{"compound": "beta-zirconium monosilicide", "space_group": "#63", "system": "neutral interstitial H atom, 24-atom cell", "method": "PBEsol", "maximum host-atom displacement [Å]": 0.056}
{"compound": "LiH", "space_group": "Fm-3m", "experiment": "volume 8.16 Å³/atom (diffraction)", "method": "r²SCAN", "remark": "doubtful", "mean atomic volume [Å³/atom]": 8}
{"compound": "Bi2Sb2S3Te3", "space_group": "Cm", "system": "sheet, 2 layers", "method": "HSE06@PBE", "theoretical Eg (direct) [eV]": 0.763}
{"compound": "INi₂P", "space_group": "#8", "method": "PBE", "formation energy per atom [eV per atom]": -0.2}
{"compound": "ReSi₄Ta", "space_group": "#12", "method": "PBE", "mean atomic volume [Å³/atom]": 14}
{"compound": "tetragonal tungsten trioxide", "space_group": "#130", "system": "N dopant on an O site (next to 1 W), 4.17% N", "method": "r²SCAN", "remark": "doubtful", "maximum spin magnetic moment on a single atom [Bohr magnetons]": 0.449}
{"compound": "ordered BiSbSe₁.₅S₁.₅", "system": "nanosheet", "method": "PBE", "ionization energy [eV]": 5.8}
{"compound": "ordered PbSn₂S₁.₅Se₁.₅", "space_group": "#6", "system": "neutral S vacancy (site 1 of 3), 24-atom cell", "method": "PBEsol", "theoretical E_gap (HOMO-LUMO) [eV]": 0.000}
{"compound": "ordered Na₀.₅Li₀.₅H", "space_group": "#123", "method": "PBE+D3(BJ)", "average electronic part of the relative permittivity": 3.496}
{"compound": "Hf₃S₃Se₅Ta", "system": "Cl dopant on a S site (site 3 of 3) in a sheet, 16.7% Cl", "method": "PBE", "work function φ [eV]": 4.8}
{"compound": "gold", "experiment": "plasma energy 8.9 eV (Drude fit with constant interband permittivity)", "method": "r²SCAN+rVV10", "DOS within ~0.4 eV of EF [states/eV per atom]": 0.288, "free-carrier plasma energy averaged over all directions [eV]": 9.158, "orientationally averaged ρλ figure of merit [10⁻¹⁶ Ω m²]": 8.460}
{"compound": "In₂NP", "space_group": "#156", "system": "(112̄0) surface plane, 5.8 Å film", "method": "WC", "ionization energy [eV]": 5.2}